Experiment gives ZnO (P63mc) a volume of 11.80 Å³/atom (diffraction). B1 zinc(II) oxide was studied in PET-MAD-S 1.6 (machine-learned potential), where its volume equals 9.7 Å³ per atom.
Co$_{2}$NCl in P3m1 was studied in PBEsol, where its volume equals 12.3 Å³ per atom.
Within r2SCAN, NbRuSr$_{2}$O$_{6}$ in I4/m is found to have a volume of 12.6 Å³ per atom.
Within PBE, MoVS$_{5}$ in I4mm is found to have a volume of 30.5 Å³ per atom.
ordered GaP$_{0.5}$Sb$_{0.5}$ in P3m1 was studied in MACE-MPA-0 (machine-learned potential), where its volume equals 25.5 Å³ per atom.
Experiment gives AuCsO (I4/mmm) a volume of 26.54 Å³/atom (diffraction). AuCsO in Cmcm was studied in RPBE+D3, where its volume equals 34.5 Å³ per atom.
ZrTaNb4N6 in P3m1 (at 20 GPa) was studied in PET-OMAD-S (machine-learned potential), where its volume equals 10.1 Å³ per atom.
W$_{2}$MgCaO$_{8}$ in I$\bar{4}$ was studied in PET-OMAD-S (machine-learned potential), where its volume equals 11.8 Å³ per atom.
In experiments on Si (Fd-3m), the volume is 20.02 Å³/atom (diffraction). Within r2SCAN, hexagonal diamond silicon in P6$_{3}$/mmc is found to have a volume of 20.1 Å³ per atom.
Within MACE-MPA-0 (machine-learned potential), AlRuY$_{2}$O$_{6}$ in Fm$\bar{3}$m (P = 20 GPa) is found to have a volume of 10.3 Å³ per atom.
Within GFN1-xTB (tight binding), Ru$_{3}$TiO$_{8}$ in C2/m (-2% strain applied along the [001] axis) is found to have a volume of 10.1 Å³ per atom.
Within PBEsol, PbSi$_{3}$C$_{2}$Ge$_{2}$ in P3m1 is found to have a volume of 16.2 Å³ per atom.
SnLi$_{2}$N$_{2}$ in P$\bar{3}$m1 (+0.5% strain applied along the [0001] axis) was studied in PBEsol, where its volume equals 10.0 Å³ per atom.
tungsten sulfoselenide in P$\bar{3}$m1 was studied in GFN1-xTB (tight binding) (remark: doubtful: it relaxed to a cell whose proportions differ from the given one's by over 8%), where its volume equals 17.9 Å³ per atom.
Within PET-MAD-S 1.6 (machine-learned potential), ordered Ta$_{0.5}$Nb$_{0.5}$N in P$\bar{6}$m2 is found to have a volume of 10.6 Å³ per atom.
CdMn$_{5}$Se in P4/mmm was studied in PBEsol, where its volume equals 14.2 Å³ per atom.